AlFeO3 (R-3c) by DFT (PBEsol) → density of electronic states g(E) within roughly 0.2 eV on either side of the Fermi level 0.414 states/eV per atom, electron spin polarization in an energy window around EF -99.44 %, maximum local spin moment 0.864 μB
Cl2 Hf1 I4 Zr1 (C2, No. 5), (001) biaxial strain, ε = -1% by DFT (LDA) → strain energy 0.835 meV/atom, half-trace of the in-plane stress tensor (compression negative) -0.302 GPa
Cd2 Mg4 S1 Te5 (P3m1, No. 156) by TM (remark: doubtful: it includes the strain energy of another functional's geometry) → formation energy -0.70 eV atom⁻¹
ScAgZn4 intermetallic (P6_3mc, No. 186) by hybrid DFT (HSE06) → computed energy band gap 0.00 eV
Mg2CoAl intermetallic (P6_3/mmc, No. 194) by DFT (r2SCAN) → formation energy 0.01 eV atom⁻¹
Ge2 Pb1 Si1 (Pmm2, No. 25), (001) biaxial strain, ε = -1.5% by hybrid DFT (HSE06) → computed energy band gap 0.00 eV
antimony selenoiodide (P6_3mc, No. 186) by r2SCAN+D3(BJ) → formation energy -0.44 eV atom⁻¹ [measured: SbSeI (Pnma): formation enthalpy -77.31 kJ/mol (powder, 298 K, electromotive force)]
Cd1 Cr1 I1 O6 (P-31c, No. 163) by DFT (r2SCAN) → magnetization M 0.33 Bohr magnetons per atom
B2 S1 Sb1 Zr4 (P-6m2, No. 187) by DFT (r2SCAN) → formation energy -1.09 eV atom⁻¹
Eu2 Hg1 Se1 Te2 (I4/mmm, No. 139) by hybrid DFT (HSE06) (remark: doubtful: it relaxed to a cell whose proportions differ from the given one's by over 8%) → volume per atom 33.1 A^3/atom
Mn2CoPt intermetallic (P4/mmm, No. 123) by PET-OMat-S (machine-learned potential) → bulk modulus K 173 GPa
indium gallium aluminum selenide (InGaAl4Se6) (Cm, No. 8), applied [010]–[001] shear of +2.25% by BLYP+D3 → hole effective mass (harmonic mean over directions) 1.299 m₀